{"compound": "Y2RuO5", "space_group": "I4/m", "method": "r2SCAN", "volumetric mass density [g/cc]": 5.75, "atomization energy per atom [eV per atom]": 6.41}
{"compound": "Sr2Th4H13", "space_group": "Pmmm", "system": "(031) surface", "method": "r2SCAN", "E_vac − EF [eV]": 2.53}
{"compound": "tetragonal BiIn2Te4 (bismuth indium telluride)", "space_group": "I4/m", "method": "r2SCAN+rVV10", "formation energy [eV per atom]": -0.30}
{"compound": "orthorhombic VNiB (vanadium nickel boride)", "space_group": "Pnma", "system": "(112) slab, no spin", "method": "r2SCAN", "surface energy σ [J/m2]": 3.21}
{"compound": "orthorhombic Ni3IrO5 (nickel iridium oxide)", "space_group": "Pmn21", "method": "r2SCAN+U", "formation energy [eV per atom]": -1.12}
{"compound": "orthorhombic ZrSn2O6 (zirconium tin oxide)", "space_group": "Pbcn", "method": "r2SCAN", "atomic volume [A^3/atom]": 12.1}
{"compound": "TaB", "space_group": "Cmcm", "system": "no spin", "method": "r2SCAN", "atomic volume [A^3/atom]": 11.2, "expt.": "TaB (Cmcm): volume = 11.21 Å³/atom (diffraction)"}
{"compound": "orthorhombic Mo3Ni2Si3 (molybdenum nickel silicide)", "space_group": "Cmcm", "system": "(131) slab, no spin", "method": "r2SCAN", "E_vac − EF [eV]": 4.85}
{"compound": "triclinic CaHf5Pd intermetallic", "space_group": "P1", "method": "r2SCAN", "theoretical band gap Eg [eV]": 0.00}
{"compound": "monoclinic NaCu2F6 (sodium copper fluoride)", "space_group": "C2/m", "method": "r2SCAN", "atomic volume [A^3/atom]": 12.2}
{"compound": "orthorhombic MgZnBeO3 (magnesium zinc beryllium oxide)", "space_group": "Pmn21", "method": "r2SCAN", "net magnetic moment μ [Bohr magnetons per atom]": 0.00}
{"compound": "cubic Ti6Mn23 intermetallic", "space_group": "Fm-3m", "method": "r2SCAN", "theoretical band gap Eg [eV]": 0.00}